Simulation summary

| Crystal | Symmetry | System | Theory | Remark | Result | measured |
|---|---|---|---|---|---|---|
| marcasite-type iron diphosphide | Pnnm | - | DFT (PBE) | - | effective mass of electrons 1.31 m0 | - |
| Li | Im-3m | started as I-43d | PW91 | - | cell volume per atom 20 A^3/atom | volume = 21.05 Å³/atom (20 K, diffraction) |
| ordered W0.5Mo0.5S0.5Se1.5 | Cm | [010], [100] shear strain component = +1.8% | GFN1-xTB (tight binding) | - | strain energy per atom 0.341 meV atom⁻¹; σ_shear 0.330 GPa | - |
| ordered W0.25Mo0.75S1.75Se0.25 | P3m1 | ε_biax = +1% in the (0001) plane | vdW-DF-C09 | - | hole effective mass (harmonic mean over directions) 0.798 m0 | - |
| FePt3 intermetallic | P4/mmm | ε_biax = +2.25% in the (001) plane | LAK | - | net magnetization 0.0 μB/atom | unstrained FePt3 (disordered, Fm-3m): saturation moment per atom = 1 μB (disordered by plastic deformation, 24.9 at.% Fe) |
| NbAlSe2Te2 | P-6m2 | - | DFT (LDA) | doubtful: it includes the strain energy of another functional's geometry | ΔE_f -0.4 eV per atom | - |
| Li2MgSb (lithium magnesium antimonide) | P4/mmm | lattice fixed to that of Li2MgBi | PET-OMAD-S (machine-learned potential) | - | bulk elastic modulus 29 GPa | - |
| ordered PbSi0.5Ge1.5 | P3m1 | ε_biax = +3% in the (0001) plane | DFT (PBE) | - | DOS within ~0.2 eV of E_F 0.184 states/eV per atom; mean in-plane stress (negative in compression) 2.137 GPa | - |